Crystal	Symmetry	Theory	Result	observed
LuPt₂Si₂ (lutetium platinum silicide)	Cmme	DFT-r2SCAN	volume per atom 16.7 Å³ per atom	LuPt2Si2 (I4/mmm): volume 16.67 Å³/atom (diffraction)
actinium fluoride	P6₃/m	DFT-r2SCAN	density 6.35 g/cm³; cohesive energy Ec 6.05 eV/atom	AcF3 (hexagonal, P-3c1): density 7.88 g/cm³ (298 K)
CsKP₃ (cesium potassium phosphide)	Fmmm	HSEsol	calculated minimum direct band gap 1.43 eV; density 2.88 g/cm³; formation energy with respect to competing phases 1 meV atom⁻¹	-
C₂GeInV₄	P-6m2	DFT-r2SCAN	formation enthalpy -0.49 eV/atom	-